DFT results

ordered Sc0.25In0.25Al0.5N (P3m1), ε_biax = -0.75% in the (11-20) plane
functional: rSCAN
hole mass (harmonic mean over directions): 0.781 m_e
energy relative to the unstrained cell: 1.445 meV/atom
mean in-plane stress, positive in tension: -2.327 GPa

Al1 O3 Sb1 (P4mm), at a pressure of 0.5 GPa
functional: DFT-LDA
volume: 11.0 Å³ per atom

S1 Te1 W1 (Pm), +2% biaxial strain parallel to (001), zero out-of-plane strain
functional: rev-vdW-DF2
energy relative to the unstrained cell: 10.63 meV/atom
mean in-plane stress, positive in tension: 3.844 GPa

PtCu5 (C2/m), +1% uniaxial strain along [001]
functional: r2SCAN meta-GGA
longest distance from Pt to its first shell of neighbours: 2.699 Å
mean transverse strain: -0.410 %

antifluorite potassium telluride
functional: vdW-DF-cx
lowest optical phonon at the zone centre (negative if imaginary): 112.6 cm⁻¹

Ni1 Ti2 (Fm-3m), at the lattice parameters of NiCu2
functional: GGA-PBEsol
remark: without LO-TO splitting
highest zone-center phonon: 340 cm⁻¹

ordered CdS0.5Se0.5 (P3m1)
functional: HSE06@PBE
calculated smallest direct gap: 1.388 eV

Cu1 Ni1 P1 (P-62m)
functional: SevenNet-l3i5 (machine-learned potential)
remark: doubtful: it relaxed to a cell whose proportions differ from the given one's by over 8%
elastic constant C11: 146.2 GPa
elastic constant C12: 240.3 GPa
elastic constant C13: 147.9 GPa
elastic constant C33: 143.2 GPa
elastic constant C44: 22.02 GPa

MgGeN2 (R3m)
functional: revPBE+D3(BJ)
volume: 12.2 Å³ per atom

Gd3 Mg2 Tl2 (P63/mmc)
functional: PBE+U
lattice constant a: 9.756 Å
lattice constant c: 9.787 Å

β-silicon carbide, ε_biax = +2% in the (001) plane
functional: PBE+D3(BJ)
volume: 10.6 Å³ per atom
measured: unstrained SiC (F-43m): volume = 10.35 Å³/atom (diffraction)

ordered Ta2.5Nb0.5CN2 (Cm), +1.5% uniaxial strain parallel to [001]
functional: GGA-PBE
density of states within about 0.4 eV of the Fermi level: 0.234 states/eV per atom
energy relative to the unstrained cell: 3.164 meV/atom
uniaxial stress, positive in tension: 5.868 GPa

N7 Ti4 Zr3 (Immm)
functional: GGA-PBE
density of states within about 0.4 eV of the Fermi level: 0.399 states/eV per atom

ZrTiSi4 (Amm2), -3.6% biaxial strain in the (100) plane
functional: DFT-LDA
volume: 14.2 Å³ per atom

Cd5 S5 Se1 Zn1 (P31m)
functional: PBEsol+D3
volume: 23.8 Å³ per atom

CoCu3 (Cmmm)
functional: LAK
remark: doubtful: it includes the strain energy of another functional's geometry
formation energy: 0.15 eV per atom

Cr1 Nb1 P1 (Pnma)
functional: GGA-PBE
magnetic moment: 0.48 μB per atom

C15 ScAl2 (Fd-3m), +3% biaxial strain in the (001) plane
functional: r2SCAN meta-GGA
remark: without LO-TO splitting
highest zone-center phonon: 439 cm⁻¹

ordered Ge0.75Si1.25C (Pm), at a pressure of 10 GPa
functional: GGA-PBE
density of states within about 0.4 eV of the Fermi level: 0.176 states/eV per atom

H1 O1 Y1 (Fddd)
functional: r2SCAN+rVV10
volume: 14.0 Å³ per atom

Sn7SSe3Te3 (Cm)
functional: PET-OMat-S (machine-learned potential)
remark: without LO-TO splitting
highest zone-center phonon: 177 cm⁻¹

magnesium oxide, ε_biax = -1.6% in the (001) plane
functional: GGA-PBE
electron effective mass: 0.35 electron masses

ordered Hf0.4Zr0.2Ti0.4N (I4/mmm)
functional: WC
remark: doubtful: it includes the strain energy of another functional's geometry
formation energy: -1.90 eV per atom

Fe3 La1 Sn2 (P6/mmm), ε_biax = -0.8% in the (0001) plane
functional: GGA-PBE
lattice constant a: 5.601 Å
lattice constant c: 4.251 Å
density: 7.820 g/cm³
mean distance to the nearest neighbour: 2.764 Å
shortest distance from Sn to its first shell of neighbours: 2.671 Å
longest distance from Sn to its first shell of neighbours: 2.671 Å